Computed values

monoclinic CoLi3MnNiO6 (C2)
functional: HSE06 hybrid DFT
calculated energy band gap: 3.5 eV

orthorhombic Ag5S4Sb (Cmc21)
functional: PBE0
V/N: 22 Å3/atom
experiment: volume = 20.87 Å³/atom (diffraction)